{"compound": "h-BN", "space_group": "P63/mmc", "system": "-2.4% uniaxial strain along [1-100], other dimensions held", "method": "SCAN", "calculated minimum direct energy gap [eV]": 4.133, "expt.": "BN (hexagonal (layered), P63/mmc): smallest direct gap = 6.42 eV (film, 300 K, photocurrent excitation spectroscopy)"}
{"compound": "Cd₂S₆SeTeZn₆", "space_group": "Pm", "system": "under biaxial strain of +3% in the (100) plane", "method": "HSE06@PBE", "calculated minimum direct energy gap [eV]": 1.372}
{"compound": "In₂O₃", "space_group": "Pnma", "method": "GGA-PBE", "calculated minimum direct energy gap [eV]": 0.354, "expt.": "In2O3 (Ia-3): optical gap = 3.7 eV"}
{"compound": "OPb", "system": "two-dimensional crystal, +3% in-plane uniaxial strain perpendicular to the shortest lattice vector, other dimensions fixed", "method": "HSE06@PBE", "calculated minimum direct energy gap [eV]": 3.411}
{"compound": "I₂Mg", "space_group": "R-3m", "system": "under biaxial strain of -1.5% in the (0001) plane", "method": "DFT-LDA", "calculated minimum direct energy gap [eV]": 3.500}
{"compound": "As₂Co₂H₂O₁₀Pb", "space_group": "C2/m", "method": "DFT-LDA", "remark": "doubtful: the gap is so narrow that the bands may be crossed or inverted", "calculated minimum direct energy gap [eV]": 0.232}
{"compound": "Pb₄SSe₂Te", "space_group": "C2/m", "system": "under uniaxial strain of -1% in the [010] direction", "method": "HSE06 hybrid DFT", "calculated minimum direct energy gap [eV]": 0.831}
{"compound": "SiGe", "space_group": "Pmma", "system": "+1% biaxial strain in the (001) plane", "method": "HSE06@PBE", "remark": "doubtful: the k-mesh, or the interpolation on it, may be too coarse", "calculated minimum direct energy gap [eV]": 1.093}